{"compound": "Zn5HgS6", "space_group": "#156", "method": "PBEsol", "average volume per atom [Å^3/atom]": 20.1}
{"compound": "FePt2Mn", "space_group": "#47", "system": "uniaxially strained by -2% along [010]", "method": "PBEsol", "average volume per atom [Å^3/atom]": 13.5}
{"compound": "Mo4Te3", "space_group": "R-3m", "method": "LDA", "average volume per atom [Å^3/atom]": 19.3}
{"compound": "CaHgOS", "space_group": "#186", "method": "SevenNet-0 (machine-learned potential)", "average volume per atom [Å^3/atom]": 20.5}
{"compound": "Sb2S3", "space_group": "C2/m", "system": "+1.5% biaxial strain in the (001) plane", "observed": "unstrained Sb2S3 (Pnma): volume = 24.37 Å³/atom (diffraction)", "method": "MACE-MPA-0+D3(BJ) (machine-learned potential)", "average volume per atom [Å^3/atom]": 24.5}
{"compound": "SrSnO3", "space_group": "#74", "system": "-0.75% equibiaxial strain in (001)", "observed": "unstrained SrSnO3 (Pnma): volume = 13.07 Å³/atom (diffraction)", "method": "rigid-ion Morse (force field)", "average volume per atom [Å^3/atom]": 13.2}
{"compound": "zinc-blende CdS", "space_group": "F-43m", "system": "at 4 GPa", "observed": "CdS (F-43m) at ambient pressure: volume = 24.81 Å³/atom (diffraction)", "method": "PBE", "average volume per atom [Å^3/atom]": 24.5}
{"compound": "YScIn2N4", "space_group": "#8", "system": "+1% equibiaxial strain in (100)", "method": "PBE", "average volume per atom [Å^3/atom]": 13.3}
{"compound": "TaSbO5", "space_group": "Amm2", "system": "-1.6% uniaxial strain along [010]", "method": "SevenNet-l3i5 (machine-learned potential)", "average volume per atom [Å^3/atom]": 14.0}
{"compound": "HfTaZrN3", "space_group": "#156", "method": "PBE", "average volume per atom [Å^3/atom]": 11.5}
{"compound": "CSi2", "space_group": "I-4m2", "method": "PBEsol", "average volume per atom [Å^3/atom]": 12.9}
{"compound": "Dy6Fe2Al", "space_group": "#71", "method": "PBE", "average volume per atom [Å^3/atom]": 24.8}
{"compound": "RbCd2AsS", "space_group": "#119", "method": "PBE", "average volume per atom [Å^3/atom]": 33.2}
{"compound": "β-Ti", "observed": "volume = 17.68 Å³/atom (298 K, diffraction)", "method": "optB86b-vdW", "average volume per atom [Å^3/atom]": 16.7}
{"compound": "rock-salt CaTe", "observed": "volume = 31.93 Å³/atom (diffraction)", "method": "PET-MAD-S 1.6 (machine-learned potential)", "average volume per atom [Å^3/atom]": 32.6}
{"compound": "Fe3SSe2", "space_group": "#194", "method": "MACE-MPA-0 (machine-learned potential)", "remark": "doubtful: it relaxed to a cell whose proportions differ from the given one's by over 8%", "average volume per atom [Å^3/atom]": 17.5}